| Formula | Symmetry | System | experimental value | Method | Remark | Result |
|---|---|---|---|---|---|---|
| trigonal Mg5ZnO6 | P-3m1 | +2.25% biaxial strain in the (0001) plane, other dimensions held | - | r2SCAN meta-GGA | - | strain-induced change in total energy 11.85 meV atom⁻¹; avg. in-plane stress (+ = tension) 8.995 GPa |
| trigonal GeBi4STe6 | P-3m1 | - | - | BEEF-vdW | - | cell volume per atom 34.4 Å³/atom |
| monoclinic TaW | P2_1/m | - | - | HSE06 hybrid DFT | - | density of states N(E) averaged over approximately EF ± 0.2 eV 0.658 states/eV per atom; average band velocity magnitude at EF 5.856 10⁵ m/s |
| In2CN2O2 | P63/mmc | - | - | revTPSS | doubtful: it includes the strain energy of another functional's geometry | ΔEf -0.66 eV/atom |
| trigonal Co2AgAl | P3m1 | +2% uniaxial strain along [1-100] | - | DFT (PBEsol) | - | lowest optical-branch frequency at the BZ center (negative for an imaginary mode) 71.28 cm⁻¹ |
| tetragonal BaCu2O2 | I4_1/amd | - | volume = 16.48 Å³/atom (diffraction) | r2SCAN+D4 | - | cell volume per atom 16.3 Å³/atom |
| trigonal AgLiZnTe2 | P3m1 | - | - | r2SCAN meta-GGA | without LO-TO splitting | highest phonon wavenumber at q = 0 (without LO–TO splitting) 312 cm⁻¹ |
| monoclinic BaSF | C2/m | - | - | SOGGA | without LO-TO splitting | highest phonon wavenumber at q = 0 (without LO–TO splitting) 506 cm⁻¹ |
| monoclinic K2Cu2SeS | C2/m | - | - | vdW-DF-cx | doubtful: it includes the strain energy of another functional's geometry | formation energy referenced to the P63/mmc phases of KCuSe and KCuS 1.833 meV atom⁻¹ |
| trigonal Sn2Te3 | P-3m1 | - | - | DFT-LDA | without LO-TO splitting | highest phonon wavenumber at q = 0 (without LO–TO splitting) 166 cm⁻¹ |
| TiPdSi | P-62m | - | - | DFT (PBEsol) | - | lowest optical-branch frequency at the BZ center (negative for an imaginary mode) 106.1 cm⁻¹ |
| monoclinic Zn2CdHgS3Se | Pm | +2.4% biaxial strain in the (001) plane | - | HSE06 hybrid DFT | - | cell volume per atom 24.1 Å³/atom |
| hexagonal silver trifluoride (AgF3) | P6_322 | - | - | MACE-MPA-0 (machine-learned potential) | - | cell volume per atom 14.7 Å³/atom |
| L12 Ag3Mg | - | - | - | r2SCAN meta-GGA | - | ΔEf -0.12 eV/atom |
| Y6AlCr2N3 | C2/m | - | - | DFT (PBEsol) | not the ground state | computed band gap 0.00 eV |
| CaHfSe3 | P-1 | - | - | PET-MAD-S 1.6 (machine-learned potential) | - | cell volume per atom 26.9 Å³/atom |